Calculated properties

wurtzite ZnTe | LDA | bulk modulus: 55 GPa [measured: ZnTe (cubic ZnS type, F-43m): bulk modulus = 51 GPa (mean cation polyhedral modulus, equals crystal's by symmetry)]
Sr2CdFeO4 in I4/mmm, -0.8% biaxial strain in the (100) plane | BLYP | net magnetization: 0.36 Bohr magnetons per atom
FeNiB2 in I41md | PBEsol | computed bandgap: 0.00 eV
WTe2, sheet | PBEsol | average in-plane Young's modulus Y2D: 95.91 N/m
fluorite TiO2 in Fm-3m | PBE | formation energy: -2.73 eV per atom [measured: TiO2 (rutile, P42/mnm): formation enthalpy = -218 kcal/mol]
Co3ZnN in Pm-3m, spins ferromagnetic | PBE | unit-cell edge length a: 3.741 Å | volumetric mass density: 8.126 g/cm3 | avg. NN distance rNN: 2.025 Å [measured: Co3ZnN (Pm-3m): a = 3.764 Å]
NaCl-type HfC, -3% strain along [001], no Poisson relaxation | MACE-MPA-0 (machine-learned potential) | lowest q = 0 optical phonon frequency ν_opt (minus sign if imaginary): 390.8 cm^-1
PdAuSb in P4/nmm | PBEsol | electronic density of states at the Fermi level N(EF): 0.487 states/eV per atom
RbK5Cl6 in C2/m, biaxial ε∥ = +2.25%, (100) plane | PBE+D3 | hole effective mass (harmonic mean over directions): 1.822 m0 | strain energy: 2.503 meV/atom | mean in-plane normal stress in the tension-positive convention: 0.520 GPa
MgZnTe2 in R3m, -1.5% strain along [11-20], no Poisson relaxation | vdW-DF-cx | strain energy: 1.482 meV/atom | σ_uniaxial (tensile > 0): -0.981 GPa
ScBi2AlO6 in R3, biaxial ε∥ = +3%, (0001) plane | SCAN | strain energy: 22.15 meV/atom | mean in-plane normal stress in the tension-positive convention: 9.418 GPa
HfZr3O8 in P-4m2 | PBEsol | cell volume per atom: 11.0 Å^3/atom
PdAuAgIn in F-43m, biaxial ε∥ = -0.75%, (111) plane | MACE-MPA-0 (machine-learned potential) | strain energy: 1.162 meV/atom | mean in-plane normal stress in the tension-positive convention: -1.389 GPa
PdTaNbS6, sheet | r2SCAN+rVV10 | DOS within ~0.2 eV of EF: 0.154 states/eV per atom
TaSi3C4 in P3m1, uniaxial [0001] strain of +0.8% | PBE | cell volume per atom: 11.6 Å^3/atom
Li2BiSbO6 in R3 | r2SCAN | computed smallest valence-to-conduction band gap at the same k-point: 1.677 eV
Li2TaAsO6 in R3 | MACE-MPA-0 (machine-learned potential) (remark: without LO-TO splitting) | highest Γ-point phonon frequency: 825 cm^-1
Ni3CuAl2 in P-6m2 | r2SCAN | cell volume per atom: 11.6 Å^3/atom
MgGeO3 in R-3, at the lattice parameters of MgTiO3 | PBE+rVV10L | computed bandgap: 3.15 eV [measured: unstrained MgGeO3 (Pbca): optical gap = 5.68 eV (polycrystal, 295 K, diffuse reflectance)]
zinc-blende CdS in F-43m, +2% strain along [111], no Poisson relaxation | PBE (remark: without LO-TO splitting) | highest Γ-point phonon frequency: 210 cm^-1 [measured: CdS (F-43m): highest zone-centre phonon = 246 cm⁻¹ (film, 4.1 nm, 100 K, in situ resonant Raman)]
TiNbCoAl3 in Amm2 | PBEsol | cell volume per atom: 14.6 Å^3/atom
face-centered cubic Rh | CHGNet 0.3.0 (machine-learned potential) | cell volume per atom: 14.2 Å^3/atom [measured: volume = 13.75 Å³/atom (diffraction)]
K6ZnS4 in P63mc | PET-OMat-S (machine-learned potential) | formation energy: -1.08 eV per atom
ZrGeO4 in Cmmm | r2SCAN+D3(BJ) | me*: 0.41 m0
NaCa in P4/mmm | PBEsol | lowest q = 0 optical phonon frequency ν_opt (minus sign if imaginary): 123.8 cm^-1
alpha-TeO2 in P41212, -3.6% uniaxial strain along [110] | PBEsol | unit-cell edge length a: 4.716 Å | unit cell dimension c: 7.521 Å | volumetric mass density: 6.341 g/cm3 | maximum first-shell O–neighbour separation r_max: 2.127 Å | average strain perpendicular to the loading direction: 0.104 % [measured: unstrained TeO2 (P41212): density = 5.9 g/cm³; unstrained TeO2 (P43212): a = 4.811, c = 7.613 Å (powder X-ray diffraction)]
Mg2SmNd in Fm-3m, at the lattice parameters of Li2SmNd | PBEsol | net magnetization: 2.56 Bohr magnetons per atom
TiPtS4 in P2/m | PBE+rVV10L | cell volume per atom: 19.4 Å^3/atom
BaSnO2S in P4/mmm | PET-MAD-S 1.6 (machine-learned potential) | cell volume per atom: 17.8 Å^3/atom
GeO2 in I41/amd | LAK (remark: doubtful: it includes the strain energy of another functional's geometry) | total energy with respect to the Ima2 structure: -51.06 meV/atom
Ba2YGaS5 in Cmc21, biaxial ε∥ = -1.5%, (010) plane | HSE06 | computed smallest valence-to-conduction band gap at the same k-point: 2.828 eV
HgMg2S2Se in Imm2 | SevenNet-0+D3(BJ) (machine-learned potential) | formation energy: -1.00 eV per atom